Computed values

formula  symmetry  case  method  atomic volume [Å³ per atom]  expt.
RbLi2InBr5Cl  P1  -  DFT (PBEsol)  31.2  -
Rb$_3$ClIBr  Imm2  -  MS1  44.4  -
Ga3BP4  R3m  at 5 GPa  DFT (PBEsol)  17.1  -
hexagonal CrSi$_2$  -  -2.4% uniaxial strain along [0001]  r2SCAN meta-GGA  11.4  unstrained CrSi2 (P6422): volume 12.02 Å³/atom (diffraction)
Cs$_4$AuHCl$_2$  P2/m  +1.5% uniaxial strain along [010]  PET-MAD-S 1.6 (machine-learned potential)  41.9  -
YSc2Al6  P6/mmm  -  HISS  19.1  -
K$_2$OsO$_2$BrCl$_3$  Fmm2  -  DFT-LDA  21.6  -
kesterite Ag$_2$ZnSiS$_4$  -  -  r2SCAN meta-GGA  20.8  -